{"formula": "rhombohedral Sc2Ru3Ni", "sg": "R-3m", "xc": "r2SCAN", "V/N [Å^3/atom]": 15.5}
{"formula": "monoclinic Ga2AlP2Sb", "sg": "Cm", "xc": "PET-OMAD-S (machine-learned potential)", "V/N [Å^3/atom]": 22.6}
{"formula": "tetragonal Sc2GaAlN4", "sg": "P4/mmm", "case": "at 2.5 GPa", "xc": "r2SCAN", "V/N [Å^3/atom]": 10.2}
{"formula": "tetragonal NiPt2Zn", "sg": "P4/mmm", "xc": "vdW-DF-C09", "V/N [Å^3/atom]": 13.4}
{"formula": "orthorhombic B2NP", "sg": "Pmc21", "case": "-3.6% biaxial strain in the (100) plane", "xc": "GFN1-xTB (tight binding)", "V/N [Å^3/atom]": 8.3}
{"formula": "SrAg2S2", "sg": "I4/mmm", "xc": "PET-OMAD-S+D3(BJ) (machine-learned potential)", "V/N [Å^3/atom]": 19.5}
{"formula": "orthorhombic Cr2Ni", "sg": "Fmmm", "xc": "r2SCAN", "V/N [Å^3/atom]": 11.0}
{"formula": "monoclinic Mg5CdS6", "sg": "Cm", "xc": "HSE06", "V/N [Å^3/atom]": 23.1}
{"formula": "monoclinic RbVBr6", "sg": "C2/m", "xc": "HSE06", "V/N [Å^3/atom]": 37.1}
{"formula": "kotulskite (PdTe)", "case": "-2.4% biaxial strain in the (10-10) plane", "xc": "r2SCAN", "V/N [Å^3/atom]": 21.4, "measured": "unstrained PdTe (P63/mmc): volume = 21.17 Å³/atom (diffraction)"}
{"formula": "HfTiW6", "sg": "Cmmm", "xc": "r2SCAN", "V/N [Å^3/atom]": 16.3}
{"formula": "hexagonal KAlSi", "sg": "P63/mmc", "xc": "r2SCAN", "V/N [Å^3/atom]": 28.3}
{"formula": "Mg3PtZn3Ge2", "sg": "P-62m", "xc": "LDA", "V/N [Å^3/atom]": 16.4}
{"formula": "monoclinic Ca2Zr3O8", "sg": "C2/m", "xc": "SevenNet-0 (machine-learned potential)", "V/N [Å^3/atom]": 14.7}
{"formula": "tetragonal Al4Sn2TeS", "sg": "I-4", "xc": "OFR2", "V/N [Å^3/atom]": 27.1}
{"formula": "rhombohedral LiNa2BiBr6", "sg": "R3", "xc": "r2SCAN+D3(BJ)-ATM", "V/N [Å^3/atom]": 30.2}
{"formula": "orthorhombic In2NP", "sg": "Pmc21", "xc": "PBEsol", "V/N [Å^3/atom]": 19.9}
{"formula": "triclinic Hf2Nb5VS12", "sg": "P1", "xc": "HSE06", "V/N [Å^3/atom]": 20.9}
{"formula": "orthorhombic C4N6", "sg": "Cmce", "case": "at 6 GPa", "xc": "MACE-MPA-0+D3(BJ) (machine-learned potential)", "remark": "doubtful: it relaxed to a cell whose proportions differ from the given one's by over 8%", "V/N [Å^3/atom]": 11.9, "measured": "C4N6 (Cmce) at ambient pressure: volume = 14.21 Å³/atom (150 K, diffraction)"}
{"formula": "In2AlGaS4", "sg": "Cm", "case": "+1% biaxial strain in the (010) plane", "xc": "PET-OMat-S (machine-learned potential)", "V/N [Å^3/atom]": 25.3}
{"formula": "tetragonal MgZnO2", "sg": "P4/mmm", "case": "-1.5% uniaxial strain along [110]", "xc": "rigid-ion Morse (force field)", "V/N [Å^3/atom]": 9.2}
{"formula": "rhombohedral Ga3Al4P6As", "sg": "R3m", "xc": "r2SCAN", "V/N [Å^3/atom]": 20.8}
{"formula": "tetragonal Mg2HfZr3In6", "sg": "I4mm", "case": "at 3 GPa", "xc": "r2SCAN+SOC", "V/N [Å^3/atom]": 21.2}
{"formula": "tetragonal NaCa2SbO", "sg": "P4/mmm", "xc": "SOGGA", "V/N [Å^3/atom]": 20.7}